Simulation summary

formula & space group & system & experiment & theory & remark & result \\
\hline
triclinic lithium manganese titanium oxide (Li₅Mn₃Ti₂O₁₀) & P-1 & - & - & r2SCAN+U & - & density 3.97 g/cm³; energy above competing phases 51 meV/atom \\
K2Ag2SnSe4 & P2/c & - & - & r2SCAN+rVV10 & - & formation energy -0.7 eV/atom \\
orthorhombic strontium copper oxide (Sr₂Cu₃O₅) & Cmmm & - & - & r²SCAN & - & formation energy -1.7 eV/atom \\
Pd (palladium) & - & non-spin-polarized & Pd (Fm-3m): bulk modulus 181 GPa & r²SCAN & - & bulk modulus 186 GPa \\
monoclinic BHO₄Zn₂ & P2₁ & - & band gap 5.33 eV (powder, 295 K, diffuse reflectance) & HSE06 & - & theoretical band gap 5.0 eV \\
MnB4 & Pnnm & - & - & r²SCAN & - & magnetic moment 0.0 μB/atom \\
chalcopyrite lithium aluminum telluride & - & - & - & HSE06 & - & theoretical least direct gap 3.13 eV \\
orthorhombic LaPS & Pnma & - & - & HSE06 & - & theoretical least direct gap 1.29 eV; density 4.86 g/cm³; energy above competing phases -66 meV/atom \\
cubic Li-Ti-Co-Sn compound LiTiCoSn & F-43m & compare: mixture & - & BEEF-vdW against the same mixture relaxed again & - & energy in BEEF-vdW above the mixture of its competing phases -18 meV per atom \\
B2 ScAl & Pm-3m & (100) surface & - & r²SCAN & - & surface energy 1.6 J/m2 \\
Ca4P6O19 & P-1 & - & - & HSE06 & - & theoretical least direct gap 7.46 eV \\
Ag2O3 & Fdd2 & (010) surface & - & r²SCAN & may be polar & surface energy 0.9 J/m2 \\
triclinic InS₃Si & P1 & - & - & r²SCAN & - & magnetic moment 0.0 μB/atom \\
hexagonal scandium manganese arsenide (Sc₆MnAs₂) & P-62m & - & - & r²SCAN & - & density 4.27 g/cm³; energy above competing phases -20 meV/atom; cohesive energy 4.46 eV/atom; states at Fermi level 0.42 per eV per atom \\
orthorhombic AsO₂Tl & Pbcm & - & - & r²SCAN & - & shear modulus 6 GPa; Young's modulus 16 GPa \\
monoclinic CdCu₂SSe₃Sn & Cm & - & - & r²SCAN & - & formation energy -0.5 eV/atom \\